| crystal | symmetry | system | theory | result | experiment |
|---|---|---|---|---|---|
| (110) B2 CoHf surface | - | film 6.7 angstroms in thickness | DFT (PBE) | work function 4.03 eV | - |
| hexagonal diamond Si | P63/mmc | (0001) surface, 15.9 Å film, hydrogen-capped | HSE06 hybrid DFT | computed band gap 1.28 eV | bulk Si (4-layer polytype, P63/mmc): band gap = 1.2 eV (optical transmission) |
| 1T-SnSe2 | P-3m1 | sheet, 4 layers | r²SCAN+D3(BJ) | electron affinity 5.28 eV | SnSe2 (P-3m1): electron affinity = 5.18 eV (n-type) |
| Na2ZrMoO6 | R3 | - | DFT (PBE) | static dielectric constant 65.0 | - |